{"formula": "MgZnH3F", "sg": "Amm2, No. 38", "xc": "PBEsol", "lowest q = 0 optical phonon frequency ν_opt (minus sign if imaginary) [cm-1]": 45.51}
{"formula": "ScYN2", "sg": "P2/m, No. 10", "xc": "PET-OMAD-S (machine-learned potential)", "V/N [Å³ per atom]": 12.7}
{"formula": "MnFeNi6", "sg": "P4/mmm, No. 123", "case": "+1.5% isotropic strain within the (100) plane", "xc": "PW91", "DOS near E_F (about ±0.2 eV) [states/eV per atom]": 0.724, "spin polarisation in the vicinity of the Fermi level [%]": -41.60, "maximum local spin moment [Bohr magnetons]": 3.340}
{"formula": "NiBrI", "sg": "R3m", "case": "+3% biaxial strain in the (0001) plane, other dimensions held", "xc": "PBE+D3(BJ)", "maximum local spin moment [Bohr magnetons]": 1.278, "strain energy [meV atom⁻¹]": 13.50, "average in-plane stress (σ_xx + σ_yy)/2 (tensile > 0) [GPa]": 2.740}
{"formula": "Ti2HgN2", "sg": "P4mm, No. 99", "xc": "PBE", "remark": "doubtful", "cell parameter along the c axis [angstrom]": 5.582}
{"formula": "NbTi2TaSi4", "sg": "Pmmm", "case": "at 16 GPa", "xc": "PBE", "computed band-gap energy [eV]": 0.00}
{"formula": "IrPt7", "sg": "Cmmm, No. 65", "xc": "PBEsol", "V/N [Å³ per atom]": 14.9}
{"formula": "Cd2HgS2Se", "sg": "P3m1, No. 156", "xc": "HSE06", "computed minimum vertical band gap [eV]": 0.865}
{"formula": "GeBi3SbTe7", "sg": "P3m1", "case": "+3% biaxial strain in the (0001) plane", "xc": "rev-vdW-DF2", "computed band-gap energy [eV]": 0.19}
{"formula": "L10 FeNi", "case": "-1% isotropic strain within the (001) plane", "xc": "AM05", "V/N [Å³ per atom]": 10.6, "experimental value": "unstrained FeNi (P4/mmm): volume 11.49 Å³/atom (diffraction)"}
{"formula": "scheelite-type yttrium chromate(V)", "case": "+1% isotropic strain within the (001) plane", "xc": "PBE", "V/N [Å³ per atom]": 12.1, "experimental value": "unstrained YCrO4 (I41/amd): volume 13.17 Å³/atom (diffraction)"}
{"formula": "Na2Mg5Sn3", "sg": "I4/mmm, No. 139", "case": "+0.75% isotropic strain within the (001) plane", "xc": "MACE-MPA-0 (machine-learned potential)", "strain energy [meV atom⁻¹]": 0.189, "average in-plane stress (σ_xx + σ_yy)/2 (tensile > 0) [GPa]": 0.158}
{"formula": "ordered BiI0.5Br0.5", "sg": "Cm, No. 8", "case": "sheared by +3% between the [100] and [010] axes", "xc": "HSE06@PBE", "computed band-gap energy [eV]": 0.81, "experimental value": "BiI0.5Br0.5 (alloy, C2/m): band gap 0.1 eV (77 K, laser ARPES on cleaved)"}
{"formula": "BiGaO3", "sg": "P6_3/mmc, No. 194", "xc": "PBE", "lowest q = 0 optical phonon frequency ν_opt (minus sign if imaginary) [cm-1]": 47.16, "average ε_∞": 5.962, "isotropically averaged refractive index n(λ → ∞)": 2.442}
{"formula": "Zn3SeTe2", "sg": "I-4m2, No. 119", "case": "under uniaxial strain of +2.4% in the [001] direction, other dimensions fixed", "xc": "mBJ", "computed band-gap energy [eV]": 2.24}
{"formula": "molybdenum phosphide", "sg": "P-6m2, No. 187", "case": "uniaxial [0001] strain of -2.4%", "xc": "LDA", "average lateral strain [%]": 0.830}